According to B3LYP, InF3 (indium fluoride) in R-3c has an energy of formation of -2.73 eV per atom. Experiment gives it a formation enthalpy of -1189 kJ/mol.

At the HSE06, corrected for spin-orbit coupling level, RbAuI3 in C2/m shows an energy of formation of -0.75 eV per atom.

At the vdW-DF3-opt2 level, cubic perovskite barium zirconate shows an energy of formation of -3.55 eV per atom. When BaZrO3 (Pm-3m) is measured, the formation enthalpy is -1780 kJ/mol (298 K, Barin's thermochemical tables).

According to vdW-DF3-opt2, TbPO4 (terbium phosphate) in I4_1/amd has an energy of formation of -3.21 eV per atom. In experiments on it, the formation enthalpy is -1969 kJ/mol (powder, 298.15 K, oxide-melt solution calorimetry).